According to GFN1-xTB (tight binding), Ti4AlN3 MAX phase (+2% isotropic strain within the (0001) plane) has an energy relative to the unstrained cell of 9.051 meV/atom and a mean in-plane stress, positive in tension of 6.705 GPa.

According to r²SCAN+rVV10, Au5Ag2 in R-3m has a density of states within about 0.2 eV of the Fermi level of 0.271 states/eV per atom.

According to bond-order (force field), zinc-blende ZnTe (+1.6% isotropic strain within the (001) plane) has an energy relative to the unstrained cell of 2.719 meV/atom and a mean in-plane stress, positive in tension of 0.956 GPa.

At the DFT-LDA level, GaAlB2N4 in Amm2 (+2% uniaxial strain along [100], other dimensions held) (remark: doubtful) shows a mean electron effective mass of 0.47 electron masses.

At the rev-vdW-DF2 level, CrS2 in P-3m1 (+2.4% axial strain in the [1-100] direction) shows a density of states within about 0.2 eV of the Fermi level of 0.671 states/eV per atom, a mean Fermi velocity of 2.676 10⁵ m/s, a spin polarisation near the Fermi level of 85.07 %, a largest spin moment on one atom of 2.321 μB, an energy relative to the unstrained cell of 3.218 meV/atom and a uniaxial stress, positive in tension of 2.454 GPa.

As measured, WSSe (P3m1) has an optical gap of 1.84 eV (film, 1 layer, photoluminescence band centre). According to HSE06@PBE, WSSe in P-3m1 (-1.5% isotropic strain within the (0001) plane) has a computed band gap of 1.18 eV.

According to GGA-PBEsol, HfTlAlAs2 in P-4m2 has a formation energy of -0.15 eV per atom.

In the lab, K (Im-3m) shows a shear modulus of 1.3 GPa (bcc), a Young's modulus of 3.6 GPa (bcc), a C11 of 3.715 GPa (single crystal) and a C12 of 3.14 GPa (A2, single crystal, 298 K, adiabatic). At the revPBE level, body-centered cubic K shows a density of states within about 0.2 eV of the Fermi level of 0.761 states/eV per atom, a mean Fermi velocity of 8.397 10⁵ m/s, a shear modulus (Hill average) of 1.16 GPa, a Young's modulus (Hill average) of 3.09 GPa, an elastic constant C11 of 3.60 GPa and an elastic constant C12 of 2.94 GPa.

At the GGA-PBE level, GaAlO3 in R3c shows a formation energy of -2.40 eV per atom.

According to GGA-PBE, GeSiCSn in P3m1 has a density of states within about 0.2 eV of the Fermi level of 0.064 states/eV per atom.

According to GGA-PBEsol, half-Heusler TiCoAs in F-43m (at 5 GPa) has a lattice constant a of 5.490 Å, a density of 7.294 g/cm³, a mean distance to the nearest neighbour of 2.377 Å, a shortest distance from Co to its first shell of neighbours of 2.377 Å, a longest distance from Co to its first shell of neighbours of 2.377 Å and a change in volume of -2.561 %.

According to HSE03, an ultrathin sheet of MgMnBr4 has a largest spin moment on one atom of 4.529 μB.

At the DFT-LDA level, dyscrasite (Ag3Sb) in Pmm2 (+1% axial strain in the [001] direction) shows a density of states within about 0.2 eV of the Fermi level of 0.292 states/eV per atom and a mean Fermi velocity of 9.200 10⁵ m/s.

According to WC, an ultrathin sheet of SnBi2Te4 has an ionization potential of 5.10 eV.

Measurements on GeHfO4 (I41/a) find a volume of 10.34 Å³/atom (diffraction). At the SevenNet-0 (machine-learned potential) level, GeHfO4 in P-3m1 (P3m1 order with 38% unlike pairs) shows a volume of 25.6 Å³ per atom.

At the GGA-PBEsol level, Ag2AuSn in Pm shows a volume of 18.3 Å³ per atom.

At the r²SCAN+D3(BJ) level, Cd2InGa3O8 in R-3m (+2.4% biaxial strain in the (0001) plane) shows a computed band gap of 1.79 eV.

At the DFT-LDA level, MnLaYO4 in I4mm (cell parameters taken from MgLaYO4) shows a density of states within about 0.2 eV of the Fermi level of 0.337 states/eV per atom, a spin polarisation near the Fermi level of -38.09 % and a largest spin moment on one atom of 3.797 μB.

According to r²SCAN, SnZnO2 in R-3m (at p = 12 GPa) has a volume of 11.7 Å³ per atom.

According to DFT-LDA, Cr3GaP in Pm-3m has a formation energy of 0.48 eV per atom.

Measurements on ScNbO4 (monoclinic wolframite-type, P2/c) at ambient pressure find a band gap of 4.8 eV (powder, UV-vis diffuse reflectance). According to PBE0, ScNbO4 in P-4m2 (at p = 9 GPa) has a computed band gap of 3.99 eV.

At the optB88-vdW level, Bi2RuVO6 in P4/mmm shows a density of states within about 0.2 eV of the Fermi level of 0.607 states/eV per atom, a spin polarisation near the Fermi level of 59.94 % and a largest spin moment on one atom of 1.012 μB.

According to DFT-LDA, CrBO3 in R-3c has a net magnetic moment of 0.60 μB per atom.

At the GGA-PBEsol level, Co3PdPt2 in P3m1 shows a density of states within about 0.2 eV of the Fermi level of 0.941 states/eV per atom, a spin polarisation near the Fermi level of -60.98 % and a largest spin moment on one atom of 2.005 μB.